Compound  Space group  System  Functional  Remark  Result  lab value
Mn$_4$Ge  C2/m, no. 12  (20-1) surface plane  DFT (r2SCAN)  -  surface energy 1.13 J/m²  -
AgAu$_2$BiO  Imma, no. 74  -  r2SCAN+rVV10  -  net moment 0.00 μB per atom  -
Cu$_2$Zn$_3$NiV$_4$O$_{16}$  C2/m, no. 12  -  r2SCAN+U  -  gain of a spin spiral over the lowest collinear order 1.2 meV per magnetic atom; twist of the spin spiral 226 ° per nm; period of the spin spiral 16 Å; angle from collinear of the spiral's nearest spins that turn 66 °  -
Sc$_2$O$_3$  R-3c, no. 167  -  DFT (r2SCAN)  -  volume 11.7 Å³ per atom  Sc2O3 (Ia-3): volume 11.92 Å³/atom (diffraction)
HgReO$_3$  P2$_1$/m, no. 11  -  r2SCAN+rVV10  the magnetic order is undecided  net moment 0.10 μB per atom  -
BaNdAgTe$_3$  Cmcm, no. 63  (010) surface plane  r2SCAN+rVV10  -  surface energy 0.57 J/m²  -
Cu$_{20}$Fe$_2$O$_{13}$  C2, no. 5  -  r2SCAN+U  -  bulk modulus 86 GPa  -
La$_3$Au$_5$Si$_2$  P-6m2, no. 187  no spin  DFT (r2SCAN)  -  volume 23.7 Å³ per atom  -
FeAgAl$_2$  P4/nmm, no. 129  -  DFT (r2SCAN)  -  density 6.54 g/cm³; energy above competing phases 3 meV/atom; cohesive energy 3.87 eV/atom; states at Fermi level 0.09 per eV per atom  -
YAu$_3$S$_3$  Pccm, no. 49  -  r2SCAN+rVV10  -  volume 26.3 Å³ per atom  -
népouite (Ni$_3$Si$_2$O$_5$(OH)$_4$)  P31m, no. 157  -  r2SCAN+U  -  shear modulus 33 GPa; Young's modulus 86 GPa  -
TiCr$_2$AlC$_2$  P6$_3$/mmc, no. 194  double counting: fixed, bands: r2scan, kelvin: 600  r2SCAN+DMFT at 600 K with a fixed double counting, paramagnetic  -  paramagnet's gap by DMFT 0.0 eV; paramagnet's largest lasting local moment along one axis by DMFT 0.60 μB; largest instantaneous local moment along one axis by DMFT 2.02 μB  -